First-principles data

DFT-HSE06 gives the (0 0 1) face of BaTeS3 [Pnma, no. 62] (5.5-Å-thick slab) a calculated smallest valence-to-conduction band gap at the same k-point of 3.163 eV. DFT (LDA) predicts that the (11-20) face of CdHg3Se2Te2 [R3m, no. 160] (4.5-Å-thick slab) has a VBM depth below vacuum of 5.43 eV. DFT-HSE06 predicts that Br-site S in a sheet of Sr2SeBr2 (sublattice concentration 1/14) (remark: doubtful) has a VBM depth below vacuum of 7.27 eV. MS-PBEl predicts that V substituting for Fe (site 2 of 2) in FeSi2 [Cmce] (1 in 16) has a total spin moment per cell of 0.998 μB and a maximum local spin moment of 0.388 μB. DFT-r2SCAN predicts that KAu2AsO4 [I-42m, no. 121] has a crystallographic density Dx of 7.712 g/cc, a mean nearest-neighbor separation of 2.011 Å, a lattice parameter along the a axis of 6.050 Å, a unit cell dimension c of 6.728 Å and an average bond length from Au to its 4 closest atoms of 2.364 Å. r²SCAN+D3(BJ)-ATM+SOC predicts that a neutral native Zn interstitial in Zn4SeTe3 [P-43m, no. 215] (relative to the pure elements, supercell of 32 atoms) (remark: doubtful: it includes the strain energy of another functional's geometry) has a ΔEf of 2.50 eV. MS-PBEl predicts that Cu2HgSiSSe3 [Cm, no. 8] (remark: doubtful: it includes the strain energy of another functional's geometry) has a formation energy of -0.25 eV atom⁻¹. HISS gives As substituting for Ge (3-fold site) in La3Co2Ge4 [C2/m] (1 in 12) a density of states within about 0.4 eV of the Fermi energy of 0.311 states/eV per atom. DFT-r2SCAN gives the (11-20) face of scandium vanadium boride (ScVB4) [P6/mmm, no. 191] (6.0-Å-thick slab) a work function φ of 4.53 eV. r²SCAN+rVV10 predicts that NiPSe3 [C2/m, no. 12] (remark: not the ground state) has an average interlayer spacing of 6.604 Å. DFT-HSE06 gives Zr substituting for Mo in MgMoN2 [P63/mmc] (1 in 8) a calculated largest spacing between adjacent energy levels near the Fermi level of 0.375 eV and a calculated energy of the lowest unoccupied state relative to the highest occupied state of 0.000 eV. r²SCAN+rVV10 predicts that the (1 1 0) face of Pt2Ni3 intermetallic [I4/mmm, no. 139] (7.6-Å-thick slab) (remark: doubtful: it includes the strain energy of another functional's geometry) has a surface energy γ of 2.53 J/m². r²SCAN+rVV10 predicts that Al-site Pb (11-fold site) in epsilon-Fe5Al8 (sublattice concentration 1/16) has a density of states within about 0.4 eV of the Fermi energy of 0.403 states/eV per atom, a degree of spin polarisation around EF of -23.69 %, a total spin moment per cell of 17.46 μB and a maximum local spin moment of 2.456 μB. DFT-HSE06 gives Si-site Ga in Ba3Ge2Si2 [Immm, no. 71] (sublattice concentration 1/10) (remark: doubtful: it includes the strain energy of another functional's geometry) a substitution energy E_sub of -0.49 eV. DFT-HSE06 gives As-site Sn (next to 4 In) in In6GaP4As3 [Cm, no. 8] (sublattice concentration 1/9) a substitution energy E_sub of 1.89 eV. DFT-r2SCAN gives the (1 0 0) face of niobium nickel silicide (NbNi2Si2) [I4/mmm, no. 139] (3.6-Å-thick slab) a density of states within about 0.2 eV of the Fermi energy of 0.936 states/eV per atom. DFT-PBEsol gives a film, in (010) orientation, of In5P2Sb3 (~9 Å thick, indexed on the ordered crystal's axes, outermost In replaced by Al) a work function φ of 4.54 eV. DFT-PBEsol predicts that copper tin sulfide (Cu2SnS3) [Cmc21, no. 36] has a volume of 19.6 Å3/atom. As measured, Cu2SnS3 (Cc) has a volume of 20.11 Å³/atom (diffraction). DFT-PBEsol predicts that the (11-20) surface of LaCu2InO4 [P-3m1] (3.6 Å film) has a surface energy γ of 0.51 J/m². vdW-DF-cx predicts that Ba3Pd2Ga2 [Immm] has a density of states within about 0.2 eV of the Fermi energy of 0.596 states/eV per atom. DFT-HSE06 gives In-site Ga in Mg6RhIn2 intermetallic [P31m, no. 157] (sublattice concentration 1/12) (remark: doubtful) a density of states within about 0.4 eV of the Fermi energy of 0.321 states/eV per atom. DFT-HSE06 predicts that Au-site Pb in gold niobium telluride (Au3NbTe4) [P-43m, no. 215] (sublattice concentration 1/12) (remark: doubtful: it includes the strain energy of another functional's geometry) has a substitution energy E_sub of 1.76 eV. HISS gives the (100) surface of Nb2PdSi2 [P4/mbm] (12.8 Å film) a work function φ of 3.73 eV. rev-vdW-DF2 gives Hf substituting for Nb (3-fold site) in Nb4GaC3 [P63/mmc] (4.17% Hf) a density of states within about 0.4 eV of the Fermi energy of 0.282 states/eV per atom. DFT-PBEsol predicts that Sr2Zn2In5Ga intermetallic [Amm2, no. 38] has a calculated Eg of 0.00 eV. DFT-HSE06 predicts that the (0 1 0) face of yttrium copper oxide (Y2Cu2O5) [C2/m, no. 12] (3.9-Å-thick slab) has a calculated smallest valence-to-conduction band gap at the same k-point of 0.531 eV. DFT-HSE06 gives a neutral O interstitial in NaZr2TiF11 [C2/m] (30-atom cell) (remark: doubtful) a calculated largest spacing between adjacent energy levels near the Fermi level of 2.510 eV. rev-vdW-DF2 predicts that Ru substituting for Ta (10-fold site) in Ta2Si [Pnma] (1 in 16) has a density of states within about 0.4 eV of the Fermi energy of 0.494 states/eV per atom. DFT-HSE06 gives InAl7P4As4 [Pm, no. 6] a calculated largest spacing between adjacent energy levels near the Fermi level of 2.343 eV and a calculated energy of the lowest unoccupied state relative to the highest occupied state of 2.343 eV. DFT-r2SCAN predicts that Ru2Co3Cu5 intermetallic [P-6m2, no. 187] has a density of states within about 0.4 eV of the Fermi energy of 0.655 states/eV per atom, a degree of spin polarisation around EF of -8.41 % and a maximum local spin moment of 1.723 μB. PET-MAD-S 1.6 (machine-learned potential) predicts that Ti3NbRu4 intermetallic [P4/mmm, no. 123] has a single-crystal elastic constant C44 of 73.04 GPa, a νH of 0.269, a longitudinal sound velocity vl (polycrystalline) of 5.662 km/s, an isotropic aggregate VS of 3.184 km/s and a θD from the mean sound velocity of 428.1 K. DFT-r2SCAN predicts that Fe-site Ti (next to 4 Fe and 4 Si) in iron silicide (Fe3Si) [Fm-3m, no. 225] (sublattice concentration 1/24) (remark: doubtful) has a lattice parameter along the a axis of 5.658 Å, an avg. dopant–NN distance (8 neighbors) of 2.541 Å and an atomic volume change ΔΩ/Ω0 of 1.967 %.